Calculated properties

Experimentally, TmZn (Pm-3m) has a shear modulus of 38.1 GPa (single crystal, 300 K, Hill average of measured single-crystal elastic constants), a Young's modulus of 97 GPa (single crystal, 300 K, Hill average of measured single-crystal elastic constants), a Poisson's ratio of 0.27 (single crystal, 300 K, Hill average of measured single-crystal elastic constants), a C11 of 103.03 GPa (300 K) and a C12 of 55.2 GPa (at 300 K). Within rev-vdW-DF2, B2 TmZn is found to have a G$_{iso}$ of 34.8 GPa, a polycrystalline elastic modulus E of 89.4 GPa, a Poisson coefficient ν in the isotropic approximation of 0.285, a stiffness matrix element C11 of 98.0 GPa, a stiffness matrix element C12 of 55.0 GPa and a stiffness matrix element C13 of 55.0 GPa. Within revPBE+D3, the lithium ytterbium tungsten oxide LiYbW$_{2}$O$_{8}$ (P2/c) is found to have a lattice constant a of 4.980 Å, a unit-cell edge length b of 5.918 Å, a lattice constant c of 10.872 Å and a unit cell parameter beta of 114.66 degrees. GdScO3 (Pnma) (on the r2SCAN structure) was studied in LC-ωPBE, where its theoretical band gap equals 11.7 eV. Experimentally, TaB2 (P6/mmm) has a formation enthalpy of -209.2 kJ/mol, or -0.7227 eV/atom (hexagonal, 298 K). AlB2-type tantalum diboride (P6/mmm) was studied in BLYP, where its formation energy from the elements equals -0.5 eV atom⁻¹. When Sb (R-3m) is measured, the volume is 29.96 Å³/atom (4 K, diffraction). rhombohedral antimony was studied in r2SCAN+rVV10, at 300 K with vibrations, where its V/N equals 31 Å^3/atom. In the lab, ZrO2 (P21/c) shows a bulk modulus of 159 GPa (powder, 298 K, synchrotron X-ray diffraction under hydrostatic pressure). Within vdW-DF-cx, monoclinic ZrO2 (P21/c) is found to have an incompressibility of 160 GPa. the thallium tin sulfide Tl$_{2}$SnS$_{3}$ (C2/m) was studied in r2SCAN+D3, where its lattice constant a equals 23.069 Å, its unit-cell edge length b equals 3.855 Å, its lattice constant c equals 7.387 Å and its unit cell parameter beta equals 93.07 degrees. In the lab, MgMoO4 (C2/m) shows a volume of 13.23 Å³/atom (293 K, diffraction). Within HSE06, wolframite-type magnesium molybdate (P2/c) is found to have a V/N of 11 Å^3/atom.